{"formula": "BaZn(PO4)F", "sg": "P21/c", "xc": "r2SCAN", "electronic dielectric permittivity εel (r2SCAN meta-GGA)": 2.66}
{"formula": "InTiMo2O6", "sg": "Amm2", "xc": "r2SCAN0", "atomic volume [Å³ per atom]": 14.3}
{"formula": "Cd3SiO5", "sg": "R3m", "xc": "r2SCAN", "atomic volume [Å³ per atom]": 13.0}
{"formula": "Ni(BF4)F", "sg": "I-4", "xc": "r2SCAN+U+rVV10", "calculated bandgap energy [eV]": 5.20}
{"formula": "Fe3Pd4(31-1)", "sg": "C2/m", "xc": "r2SCAN", "surface formation energy [J/m2]": 1.65}
{"formula": "Pd4Pt2SnSi2", "sg": "Pm", "xc": "r2SCAN", "shear modulus G [GPa]": 51, "Young's modulus [GPa]": 140}
{"formula": "NaSr15Ir8Ta8O48", "sg": "P1", "xc": "r2SCAN", "maximum local magnetic moment [Bohr magnetons]": 0.36, "magnetic polarization J [T]": 0.00, "E(lowest non-FM order) − E(FM) [meV per magnetic atom]": -2}
{"formula": "Hf2Ti6N8Te", "sg": "I4/mmm", "xc": "r2SCAN", "density ρ [g/cm^3]": 7.48, "energy above the convex hull of competing phases [meV/atom]": 52, "crystal binding energy relative to isolated atoms [eV/atom]": 6.60, "density of states at the Fermi level [per eV per atom]": 0.37}
{"formula": "Li4WO5", "sg": "I4", "xc": "a search for hops corrected in HSE06 (with a learned potential, which alone relaxed some or all structures)", "remark": "here with no correction for the supercell's size", "O vacancy migration barrier along the lowest-energy path (HSE06) [eV]": 1.59}
{"formula": "Cs6AlSb3", "sg": "P21/m", "xc": "G0W0 with spin-orbit coupling", "calculated bandgap energy [eV]": 1.59}
{"formula": "Ti2Si", "sg": "Immm", "xc": "r2SCAN", "magnetic moment [μB per atom]": 0.00}
{"formula": "Ti2RuIr2GeSi(221)", "sg": "Cc", "xc": "r2SCAN", "remark": "may be polar", "surface formation energy [J/m2]": 2.15}
{"formula": "cubic antiperovskite Sr3BiN", "measured": "band gap 0.89 eV (powder, diffuse reflectance)", "xc": "HSE06", "calculated min. direct gap [eV]": 0.92}
{"formula": "Ta4Rh9Pt7(12-1)", "sg": "Pm", "xc": "r2SCAN", "surface formation energy [J/m2]": 2.33}
{"formula": "LiBTeO5", "sg": "P21/c", "xc": "r2SCAN", "electronic dielectric permittivity εel (r2SCAN meta-GGA)": 3.52}
{"formula": "Fe2CoAu", "sg": "P4/nmm", "xc": "r2SCAN", "density ρ [g/cm^3]": 11.57, "energy above the convex hull of competing phases [meV/atom]": 72, "crystal binding energy relative to isolated atoms [eV/atom]": 4.42, "density of states at the Fermi level [per eV per atom]": 0.66}
{"formula": "Y5Bi4Se", "sg": "I4/m", "xc": "r2SCAN+rVV10", "formation energy per atom [eV/atom]": -1.31}
{"formula": "Pr8V4O15(AsO4)4Se", "sg": "P1", "xc": "r2SCAN", "formation energy per atom [eV/atom]": -2.81}
{"formula": "Ag2S", "sg": "Cmcm", "measured": "Ag2S (P21/c): volume 18.93 Å³/atom (diffraction)", "xc": "HSEsol", "atomic volume [Å³ per atom]": 20.4}
{"formula": "Li3Ti5Ir3Pt2Sn5", "sg": "I-4m2", "xc": "r2SCAN+rVV10", "atomic volume [Å³ per atom]": 16.8}
{"formula": "ZrFeSi", "sg": "Pnma", "xc": "PBEsol", "calculated bandgap energy [eV]": 0.00}
{"formula": "Mn6Sc2O9", "sg": "P-31m", "xc": "HSE06", "calculated min. direct gap [eV]": 3.73, "density ρ [g/cm^3]": 4.82, "energy above the convex hull of competing phases [meV/atom]": 65}
{"formula": "Ba2Y3Te6", "sg": "C2/m", "xc": "r2SCAN+rVV10", "atomic volume [Å³ per atom]": 37.1}
{"formula": "PaVO5", "sg": "Pba2", "case": "(100) surface", "xc": "r2SCAN", "surface formation energy [J/m2]": 0.76}